First-principles data

Q: What does PET-MAD-S 1.6 (machine-learned potential) give for rock salt PbSe?
A: The volume per atom is 29.6 Å3/atom.
When it is measured, the volume is 28.45 Å³/atom (120 K, diffraction).

Q: What does DFT-PBEsol give for monoclinic Nb3S2O2 (Pm, monoclinic)?
A: The volume per atom is 16.4 Å3/atom.

Q: What does DFT-PBEsol give for fluorite-type MgF2 (Fm-3m, cubic)?
A: The volume per atom is 9.9 Å3/atom.
In experiments on MgF2 (P42/mnm), the volume is 10.87 Å³/atom (diffraction).

Q: What does MACE-MPA-0 (machine-learned potential) give for rhombohedral HfZnO3 (R32, rhombohedral)?
A: The volume per atom is 12.0 Å3/atom.

Task: estimate the PBE+D3(BJ) result for monoclinic HfSnCl8 (P2, monoclinic).
Answer: volume per atom 27.4 Å3/atom

Q: What does revTPSS give for LiMg2Ga (Fm-3m)?
A: The volume per atom is 18.0 Å3/atom.
In experiments on it, the volume is 17.72 Å³/atom (diffraction).

Q: What does PBE+D3(BJ) give for monoclinic ZrSnN2Cl2 (C2/m, monoclinic)?
A: The volume per atom is 17.4 Å3/atom.

Task: estimate the DFT-PBE result for monoclinic GeSi5P4N4 (Pm, monoclinic).
Answer: volume per atom 15.6 Å3/atom

Task: estimate the DFT-PBEsol result for ScIn3O6 (R3).
Answer: volume per atom 12.5 Å3/atom

Q: What does MACE-MPA-0 (machine-learned potential) give for cubic CoCu3 (Pm-3m, cubic)?
A: The volume per atom is 11.7 Å3/atom.

Task: estimate the SevenNet-0 (machine-learned potential) result for trigonal CoNiCu (P3m1, trigonal).
Answer: volume per atom 11.3 Å3/atom

Task: estimate the PET-OMat-S (machine-learned potential) result for monoclinic Ga2AlAs3 (Pm, monoclinic).
Answer: volume per atom 23.7 Å3/atom